First-principles data

K2Cu2TiS4 [No. 132]
functional: PBE
theoretical band gap: 1.65 eV
observed: band gap = 2.04 eV (optical absorption)

Cs3AuSe [No. 62]
functional: PBE
theoretical band gap: 1.35 eV

aluminium phosphate [No. 5]
functional: r2SCAN
theoretical band gap: 6.42 eV
observed: AlPO4 (phase not stated): optical gap = 8.1 eV

CuInTe2 [I-42d]
functional: HSE06+D3
theoretical band gap: 1.21 eV
observed: band gap = 0.95 eV (chalcopyrite, 298 K)

Cr5O8 [R-3m]
functional: r2SCAN
theoretical band gap: 0.00 eV

H4P3O2Cl7 [P1]
functional: r2SCAN+rVV10
theoretical band gap: 3.56 eV

BaPt2Ag3 [P6/mmm]
functional: r2SCAN
theoretical band gap: 0.00 eV

LaRe4Sb12 [No. 204]
functional: r2SCAN
theoretical band gap: 0.00 eV

Ti4Fe5Sb4 [No. 215]
functional: PBE
theoretical band gap: 0.00 eV

Rb4Mn3F12 [No. 141]
functional: r2SCAN+U
theoretical band gap: 1.71 eV

CsNa2Au3Sb2 [R-3m]
functional: HSE06
theoretical band gap: 0.78 eV

ordered TaTe0.5Se1.5 [No. 160]
functional: optB86b-vdW
theoretical band gap: 0.00 eV

pyroxene NaGe2VO6
functional: r2SCAN+U
theoretical band gap: 1.75 eV

Cs2Co2O5 [No. 4]
functional: r2SCAN+U
theoretical band gap: 1.69 eV

Y2BiS3Cl3 [No. 59]
functional: r2SCAN+D4
theoretical band gap: 2.20 eV

La6Sb4Te7 [No. 25]
functional: HSE06
theoretical band gap: 0.36 eV